Calculated properties

Formula & Space group & System & Functional & Remark & Result & experimental value \\
\hline
cubic cadmium sulfide & F$\bar{4}$3m & [001], [110] shear strain component = +3% & PBE+D3 & - & theoretical minimum direct band gap 1.204 eV & unstrained CdS (sphalerite, F-43m): band gap = 2.42 eV (298 K) \\
AlV$_{3}$O$_{6}$ & R3 & - & PBE & - & a 4.971 angstrom; unit cell dimension c 13.81 angstrom; ρ$_{calc}$ 4.649 g/cm3; average distance from each atom to its closest neighbor 1.938 angstrom; d$_{min}$(Al–first shell) 1.873 angstrom; distance from aluminum to the furthest atom in its first coordination sphere 2.004 angstrom & - \\
Pb$_{2}$NiWO$_{6}$ (lead nickel tungstate) & Fm$\bar{3}$m & under uniaxial strain of +1% in the [001] direction & r2SCAN & - & ρ$_{calc}$ 9.931 g/cm3; average distance from each atom to its closest neighbor 2.113 angstrom; d$_{min}$(Pb–first shell) 2.801 angstrom; distance from lead to the furthest atom in its first coordination sphere 2.820 angstrom; mean ε$_{trans}$ -0.326 % & - \\
ordered Ge$_{0.5}$Si$_{0.5}$O$_{2}$ & C2 & - & SevenNet-l3i5 (machine-learned potential) & - & mean atomic volume 16 Å^3/atom & - \\
Mg$_{2}$SbS$_{2}$ & P6$_{3}$/mmc & - & r2SCAN+D3(BJ) & doubtful & average DOS within approximately ±0.2 eV of the Fermi level 0.828 states/eV per atom & - \\
double perovskite cesium silver antimony chloride & - & under uniaxial strain of -1% in the [001] direction & PBE & - & mean atomic volume 32 Å^3/atom & unstrained Cs2AgSbCl6 (Fm-3m): volume = 30.32 Å³/atom (213 K, diffraction) \\
cubic zinc sulfide & - & biaxially strained by -3.6% in the (001) plane & PBEsol & without LO-TO splitting & highest-frequency Γ mode without LO–TO splitting 301 cm-1 & unstrained ZnS (F-43m): highest zone-centre phonon = 277 cm⁻¹ (Raman scattering at room temperature) \\
ScIn$_{4}$AlN$_{6}$ & Cm & under uniaxial strain of -2% in the [100] direction & PBE & - & a 12.53 angstrom; lattice constant b 3.503 angstrom; unit cell dimension c 8.304 angstrom; ρ$_{calc}$ 5.793 g/cm3; average distance from each atom to its closest neighbor 2.062 angstrom; d$_{min}$(Al–first shell) 1.912 angstrom & - \\
NbW$_{3}$CN$_{3}$ & Cm & - & MACE-MPA-0 (machine-learned potential) & - & lowest ω$_{opt}$(Γ) (< 0 if imaginary) 118.6 cm-1 & - \\
ZrWTi$_{2}$C$_{4}$ & R$\bar{3}$m & biaxially strained by +1.5% in the (0001) plane & MACE-MPA-0 (machine-learned potential) & - & strain energy per atom 7.082 meV/atom; avg. in-plane stress (+ = tension) 6.751 GPa & - \\
RbLiMn3O6 & C2 & - & PBEsol & - & ρ$_{calc}$ 4.372 g/cm3; average distance from each atom to its closest neighbor 1.989 angstrom; a 5.386 angstrom; lattice constant b 8.485 angstrom; unit cell dimension c 6.075 angstrom; β angle of the conventional unit cell 104.9 ° & - \\
Zr$_{2}$TiTaSi$_{8}$ & P2 & [100], [010] shear strain component = +1.12% & PBEsol & - & average DOS within approximately ±0.4 eV of the Fermi level 0.258 states/eV per atom; strain energy per atom 0.525 meV/atom; shear stress 0.996 GPa & - \\